{"formula": "Mg2CdZnO4", "sg": "P3m1", "case": "P3m1 order with 10% unlike pairs", "xc": "PET-OMat-S (machine-learned potential)", "volume [Å³ per atom]": 13}
{"formula": "MgAl2CGe", "sg": "P3m1", "case": "uniaxial strain ε = -1.2% along [0001]", "xc": "PET-OMat-S (machine-learned potential)", "volume [Å³ per atom]": 16}
{"formula": "zinc-blende SnS", "xc": "vdW-DF2", "volume [Å³ per atom]": 38, "observed": "SnS (Pnma): volume 24.31 Å³/atom (diffraction)"}
{"formula": "BiSb", "sg": "R3m", "xc": "GGA-PBEsol", "volume [Å³ per atom]": 32}
{"formula": "Hf3MoS8", "sg": "P-3m1", "xc": "r²SCAN+rVV10", "volume [Å³ per atom]": 21}
{"formula": "ScCrC2", "sg": "Cmcm", "xc": "GGA-PBE", "volume [Å³ per atom]": 10}
{"formula": "GeC5Si2", "sg": "Cm", "xc": "r²SCAN", "volume [Å³ per atom]": 9}
{"formula": "AgInSn", "sg": "P3m1", "xc": "LDA", "volume [Å³ per atom]": 22}
{"formula": "α-MoSi2", "sg": "I4/mmm", "xc": "r²SCAN", "volume [Å³ per atom]": 13, "observed": "volume 13.42 Å³/atom (diffraction)"}
{"formula": "GeSi2", "sg": "I-4m2", "xc": "LDA", "volume [Å³ per atom]": 21}
{"formula": "SiO2", "sg": "Cc", "case": "P = 4 GPa", "xc": "non-SCC DFTB (tight binding)", "volume [Å³ per atom]": 12, "observed": "SiO2 (Cc) at ambient pressure: volume 14.74 Å³/atom (diffraction)"}
{"formula": "CoPbH3", "sg": "Cmcm", "case": "(010) in-plane biaxial strain of -1.2%", "xc": "LDA", "volume [Å³ per atom]": 10}
{"formula": "ordered CdSe0.2Te0.8", "sg": "I4/mmm", "xc": "LDA", "volume [Å³ per atom]": 26}
{"formula": "ZrTiInN", "sg": "P-6m2", "case": "(0001) in-plane biaxial strain of -2.25%", "xc": "MACE-MPA-0 (machine-learned potential)", "volume [Å³ per atom]": 16}
{"formula": "Ge6SSe2Te3", "sg": "C2/m", "xc": "PET-OMAD-S (machine-learned potential)", "volume [Å³ per atom]": 23}
{"formula": "ScY3O6", "sg": "P-3m1", "xc": "MACE-MPA-0 (machine-learned potential)", "volume [Å³ per atom]": 15}
{"formula": "PtAgCuAl", "sg": "Pmmm", "xc": "GGA-PBEsol", "volume [Å³ per atom]": 14}
{"formula": "In2Al4As4BiP", "sg": "P3m1", "case": "P = 6 GPa", "xc": "SevenNet-l3i5 (machine-learned potential)", "volume [Å³ per atom]": 24}
{"formula": "ordered Sn0.5Si0.5O2", "sg": "C2", "case": "uniaxial strain ε = +1.5% along [010]", "xc": "MACE-MPA-0 (machine-learned potential)", "volume [Å³ per atom]": 19}
{"formula": "CsCl-type CsI", "sg": "Pm-3m", "case": "at 8 GPa", "xc": "PBEsol+D3(BJ)", "volume [Å³ per atom]": 33, "observed": "CsI (Pm-3m) at ambient pressure: volume 47.62 Å³/atom (diffraction)"}
{"formula": "Ba2N", "sg": "R-3m", "xc": "rev-vdW-DF2", "volume [Å³ per atom]": 36, "observed": "volume 35.03 Å³/atom (293 K, diffraction)"}
{"formula": "Rb2GeSe3", "sg": "C2/m", "case": "+1.5% biaxial strain in the (001) plane", "xc": "GGA-PBEsol", "volume [Å³ per atom]": 35, "observed": "unstrained Rb2GeSe3 (C2/m): volume 33.99 Å³/atom (diffraction)"}
{"formula": "Ga3As2Sb", "sg": "Cm", "case": "uniaxial strain ε = -1.6% along [001]", "xc": "PET-OMat-S (machine-learned potential)", "volume [Å³ per atom]": 26}
{"formula": "RhAl2", "sg": "Fm-3m", "xc": "r²SCAN", "volume [Å³ per atom]": 17}